| Compound | Space group | Case | Method | Remark | Result | experiment |
|---|---|---|---|---|---|---|
| Li3NaO4 | #2 | ordered, space group P-1, 56% unlike pairs | SevenNet-0+D3(BJ) (machine-learned potential) | - | elastic Debye temperature 479.7 K | - |
| AgAuBa | #12 | under uniaxial strain of -2.25% in the [100] direction | r2SCAN meta-GGA | - | density of states within about 0.2 eV of the Fermi level 0.374 states/eV per atom; energy relative to the unstrained cell 2.285 meV/atom; uniaxial stress, positive in tension -1.158 GPa | - |
| face-centered cubic Au | - | biaxial ε∥ = -0.75%, (111) plane | rSCAN | doubtful | energy relative to the unstrained cell 0.328 meV/atom | - |
| AuK3Na2O2Te | #115 | biaxial ε∥ = +2%, (001) plane | MACE-MPA-0 (machine-learned potential) | - | volume 28.3 Å³ per atom | - |
| Li2PbSn | #216 | - | sX-LDA | - | volume 23.5 Å³ per atom | - |
| O6PPdSr | #149 | - | TM | doubtful: the average over energy may be far from the value at the Fermi level itself, and can even change the other way | density of states within about 0.2 eV of the Fermi level 0.605 states/eV per atom | - |
| As3Na2Pb4Rb2Sb | #8 | biaxial ε∥ = -1%, (001) plane | DFT (PBEsol) | doubtful: the gap is so narrow that the bands may be inverted | hole mass (harmonic mean over directions) 0.385 m_e | - |
| AlRbS2 | #40 | - | HSE06 hybrid DFT | - | density 2.262 g/cm³; mean distance to the nearest neighbour 2.527 Å; lattice constant a 5.809 Å; lattice constant b 12.43 Å; lattice constant c 7.182 Å; shortest distance from Al to another atom 2.244 Å | - |
| Co6FePt7 | #12 | - | EAM (force field) | - | shear modulus (Hill average) 64.83 GPa; Young's modulus (Hill average) 178.0 GPa; Poisson's ratio (Hill average) 0.373; longitudinal speed of sound in a polycrystal 4.417 km/s; transverse speed of sound in a polycrystal 1.991 km/s; elastic Debye temperature 285.2 K | - |
| CoNbRu3Ta3 | #38 | +3% shear deformation between [100] and [001] | DFT (PBEsol) | - | energy relative to the unstrained cell 2.461 meV/atom; shear stress 1.759 GPa | - |
| C7H5NO5 | #2 | biaxial ε∥ = -0.75%, (001) plane | HSE06+D3 | - | lattice constant a 5.039 Å; lattice constant b 8.747 Å; lattice constant c 9.333 Å; density 1.718 g/cm³; mean distance to the nearest neighbour 1.151 Å; shortest distance from H to its first shell of neighbours 0.986 Å | C7H5NO5 (P-1): a = 5.125, b = 8.776, c = 9.267 Å (single crystal, 120 K, single-crystal diffraction, on the paper's own axes) |
| Ba3Pb4 | #71 | - | SCAN+rVV10 | - | density of states within about 0.2 eV of the Fermi level 0.639 states/eV per atom | - |